formula; symmetry; theory; remark; result; measured
TaW2Cu; F-43m; PBEsol; -; "G_VRH 58.93 GPa; isotropic Young's modulus in the Voigt–Reuss–Hill (VRH) scheme 163.9 GPa; stiffness matrix element C11 279.6 GPa; stiffness matrix element C12 233.6 GPa; stiffness matrix element C44 108.3 GPa; ν_VRH 0.390"; -
oldhamite (calcium sulfide); -; PBE; -; mean atomic volume 23 Å³ per atom; volume = 23.03 Å³/atom (diffraction)
antifluorite Na2S; Fm-3m; PBEsol; without LO-TO splitting; top zone-centre optical mode 205 cm-1; -
SrPd5; P6/mmm; WC; -; mean atomic volume 18 Å³ per atom; volume = 18.37 Å³/atom (diffraction)